Simulation summary

We ran r2SCAN+D3(BJ) on AgNCO (No. 11) and found that its lattice constant b is 5.825 Å and its lattice constant c is 5.767 Å. Experimentally, it has a = 5.474, b = 6.378, c = 3.417 Å (neutron powder diffraction, on the paper's own axes).

When a Sb-for-As substitution (Sb_As) in AsP (No. 11) (1/16 substitution) is calculated with r2SCAN+D3(BJ), the lattice constant b is 3.429 Å, the lattice constant c is 5.964 Å and the mean distance from the doped site to its 3 nearest neighbours is 2.603 Å.

When Ge substituting for Ga (site 3 of 4) in Ga4TeSe3 (Pmn21) (1 in 16) is calculated with r2SCAN+D3(BJ) (remark: doubtful), the lattice constant b is 16.48 Å.

When a Ru-for-Ge substitution (Ru_Ge) in orthorhombic CuGeO3 (dopant: Ru, 25%) is calculated with r2SCAN+rVV10 (remark: not the ground state), the lattice constant b is 2.955 Å, the lattice constant c is 4.827 Å, the mean distance from the doped site to its 4 nearest neighbours is 1.878 Å and the change in volume per atom is 0.177 %.

We ran r2SCAN meta-GGA on CuPt6Co4Fe (No. 25) and found that its lattice constant b is 5.428 Å, its lattice constant c is 11.02 Å, its density is 15.63 g/cm³, its mean distance to the nearest neighbour is 2.641 Å and its mean distance from Pt to its 12 nearest neighbours is 2.674 Å.

We ran r2SCAN meta-GGA on a Hg-for-In substitution (Hg_In) in In2Ca5 (No. 15) (1/8 substitution) and found that its lattice constant b is 16.15 Å, its lattice constant c is 7.216 Å, its mean distance from the doped site to its 10 nearest neighbours is 3.431 Å and its change in volume per atom is -0.461 %.

When PdCaAs (No. 38) is calculated with r2SCAN meta-GGA, the lattice constant b is 4.238 Å, the lattice constant c is 7.346 Å, the density is 5.736 g/cm³, the mean distance to the nearest neighbour is 2.697 Å and the mean distance from As to its 3 nearest neighbours is 2.448 Å.

We ran DFT (PBEsol) on TiSrO3 (No. 38) (remark: doubtful) and found that its lattice constant b is 5.513 Å and its lattice constant c is 5.516 Å.

When a vanadium-for-Si substitution in monoclinic Cu2SiS3 (No. 9) (dopant: V, 25%) is calculated with HSE06 hybrid DFT (remark: doubtful), the lattice constant b is 11.23 Å and the change in volume per atom is 0.945 %.

We ran r2SCAN meta-GGA on Li substituting for Ni (site 2 of 2) in CoNi3Al4 (Pmmm) (1 in 12) and found that its lattice constant b is 4.035 Å, its lattice constant c is 8.084 Å and its mean distance from the doped site to its 8 nearest neighbours is 2.522 Å.

When NaH2S2O4 (No. 5) is calculated with r2SCAN meta-GGA (remark: doubtful), the lattice constant b is 6.335 Å.

When Y2Ni8InSnAl4 (C2/m) is calculated with DFT (PBEsol) (remark: doubtful: the k-mesh, or the interpolation on it, may be too coarse), the lattice constant b is 4.062 Å and the lattice constant c is 7.064 Å.

We ran r2SCAN meta-GGA on Zn5Pd2Mg (No. 12) and found that its lattice constant b is 8.456 Å, its lattice constant c is 2.847 Å, its density is 7.823 g/cm³, its mean distance to the nearest neighbour is 2.602 Å and its mean distance from Pd to its 11 nearest neighbours is 2.696 Å.

We ran r2SCAN meta-GGA on Cl substituting for O (site 4 of 4) in Ba3Sn2O7 (Cmmm) (1 in 14) (remark: doubtful) and found that its lattice constant b is 25.43 Å.